DFT results

| formula | symmetry | case | theory | remark | result | experimental value |
|---|---|---|---|---|---|---|
| D03 AlFe₃ | - | Sn_Al defect, 25% Sn-doped | PBEsol | - | density of states within about 0.4 eV of the Fermi level 0.941 states/eV per atom; spin polarisation near the Fermi level -27.14 %; net spin moment of the cell 23.19 μB; largest spin moment on one atom 2.459 μB | - |
| NaBaBi | P-62m | - | PBEsol | - | lattice constant a 8.560 Å; lattice constant c 5.102 Å; density 5.682 g/cm³; mean distance to the nearest neighbour 3.389 Å; shortest distance between two atoms 3.280 Å | a = 8.591, c = 5.091 Å (diffraction) |
| InTe | - | (110) film, about 11 Å thick, with Cd for the outermost In | PBE | - | work function 4.27 eV | - |
| VTiO₄ | Cmmm | - | vdW-DF2 | - | density of states within about 0.2 eV of the Fermi level 0.501 states/eV per atom; spin polarisation near the Fermi level 99.97 %; largest spin moment on one atom 0.947 μB | - |
| LaNiZn | P-62m | - | PBE | doubtful: it includes the strain energy of another functional's geometry | formation energy -0.32 eV per atom | - |
| Hg2Sb2Te5 | P-3m1 | neutral F interstitial, 36-atom cell | LDA | - | density of states within about 0.4 eV of the Fermi level 0.342 states/eV per atom | - |
| CrN(112̄0) surface | P6̄m2 | 9.4 Å thin film | r2SCAN+rVV10 | - | theoretical band gap 0.00 eV | - |
| β-Si₃N₄(0001) surface | P6₃/m | 5.9 Å thin film | HSE06 | - | ionization energy 7.01 eV | - |